Simulation summary

Crystal	Symmetry	System	observed	Method	Result
Cu2GaAlTe4	I-42m	in the unit cell of Cu2InAlTe4	Cu2GaAlTe4 (alloy, I-42d): band gap = 1.45 eV (nanostructure)	HISS+SOC	calculated smallest direct gap 1.004 eV
TiGaAl	P4/nmm	-	-	PBEsol	volume 15.8 Å³ per atom
AgCu2InS4	I-42m	-	-	PBEsol+DMFT	largest lasting moment of a d shell in the paramagnet 0.032 μB; largest instantaneous moment of a d shell 0.460 μB; mass enhancement of the quasiparticles 1.014
SrSn2Te3	P-3m1	-	-	PET-OMat-S (machine-learned potential)	energy of formation -0.75 eV per atom